Calculated properties

[DFT (PBEsol)] molybdenum monoarsenide (I41md): density ρ = 8.919 g/cm^3, ⟨dNN⟩ = 2.537 Å, a-axis length = 3.328 Å, lattice parameter c = 11.49 Å, ⟨d⟩ from the Mo site to its 6 NNs = 2.539 Å
[SevenNet-l3i5 (machine-learned potential)] ordered GeS0.375Se0.25Te0.375 (C2/m), at 6 GPa: mean atomic volume = 21.0 Å³/atom
[r2SCAN meta-GGA] KBaNiO3 (Cmce): total magnetic moment per atom = 0.00 μ_B/atom
[PBE+D3(BJ)] AlB5N3P3 (Amm2): ΔEf = -0.09 eV per atom
[PBEsol+D3(BJ)] ordered Ge0.5Si0.5C (P-6m2): theoretical electronic band gap = 0.23 eV
[GW (G0W0@PBE)] CdI2-type stannic selenide, +1.5% biaxial strain in the (0001) plane: theoretical lowest direct band-gap energy E_dir = 0.861 eV; vs experiment: unstrained SnSe2 (CdI2 type, P-3m1): smallest direct gap 1.62 eV (single crystal, 300 K, forbidden direct transitions, optical absorption edge)
[MACE-MPA-0 (machine-learned potential)] Zn2Ta2O7 (Fd-3m): longitudinal acoustic velocity (polycrystalline average) = 5.682 km s⁻¹, shear sound speed (polycrystalline) = 3.137 km s⁻¹, Debye temperature from elastic constants = 447.9 K
[PBE+D3(BJ)] GaBP2 (R3m), at 4.5 GPa: theoretical lowest direct band-gap energy E_dir = 1.338 eV
[DFT (PBEsol)] WReO6 (Cmmm): mean atomic volume = 14.9 Å³/atom
[DFT (PBEsol)] Al3C2F (P-4m2): theoretical electronic band gap = 0.00 eV
[DFT-LDA] VSn3S7Se (P3m1), -1% biaxial strain in the (0001) plane: density of states within about 0.4 eV of the Fermi energy = 0.294 states/eV per atom, spin polarization near the Fermi level = 66.54 %, maximum local spin moment = 1.431 μB
[DFT-LDA] Zr2CO (P4/mmm): density of states within about 0.2 eV of the Fermi energy = 0.360 states/eV per atom, Fermi velocity averaged over the Fermi surface = 7.482 10⁵ m/s
[PET-OMAD-S (machine-learned potential)] Li2HOCl (Pnma): mean atomic volume = 14.5 Å³/atom
[DFT (PBE)] nickel disilicide (Fm-3m): elastic constant C44 = 69.55 GPa, ν_VRH = 0.352, longitudinal acoustic velocity (polycrystalline average) = 6.615 km s⁻¹, shear sound speed (polycrystalline) = 3.163 km s⁻¹, Debye temperature from elastic constants = 445.4 K
[DFT (PBE)] indium monoantimonide (Immm), -1% biaxial strain in the (100) plane: density of states within about 0.2 eV of the Fermi energy = 0.418 states/eV per atom, Fermi velocity averaged over the Fermi surface = 11.80 10⁵ m/s, ΔE vs. the undeformed cell = 2.017 meV/atom, ⟨σ∥⟩ (tension positive) = -0.979 GPa
[PBEsol+U] chromic fluoride (R-3c), spins alternating (0001) planes: maximum local spin moment = 2.848 μB; vs experiment: CrF3 (rhombohedral VF3 type, R-3c): ordered moment 3 μB (for Cr, neutron diffraction)
[EAM (force field)] FeAl (Pm-3m), +1% uniaxial strain along [001] (remark: without LO-TO splitting): highest phonon wavenumber at q = 0 (without LO–TO splitting) = 266 cm^-1
[DFT (PBE)] Ru3NiSi8 (Pmmm): mean atomic volume = 14.6 Å³/atom
[HSE06@PBE] NaHP2O6 (R32): theoretical lowest direct band-gap energy E_dir = 3.763 eV
[WC] LiNbO3-type magnesium metasilicate, -1.2% biaxial strain in the (0001) plane: hole effective mass (harmonic mean over directions) = 1.706 m0
[HSE03] NaBaTiBiO6 (F-43m), on the lattice of NaBaZrBiO6: theoretical electronic band gap = 1.28 eV
[HSE06 hybrid DFT] rock-salt caesium bromide (Fm-3m): theoretical electronic band gap = 5.37 eV; vs experiment: CsBr (Pm-3m): band gap 7.3 eV
[r2SCAN meta-GGA] ordered Mg0.5Zn0.5O (R-3m), -2% uniaxial strain along [0001]: mean atomic volume = 9.4 Å³/atom
[SevenNet-0 (machine-learned potential)] Cu2PbO2 (C2/c), -2.25% biaxial strain in the (010) plane: mean atomic volume = 15.2 Å³/atom; vs experiment: unstrained Cu2PbO2 (C2/c): volume 15.08 Å³/atom (diffraction)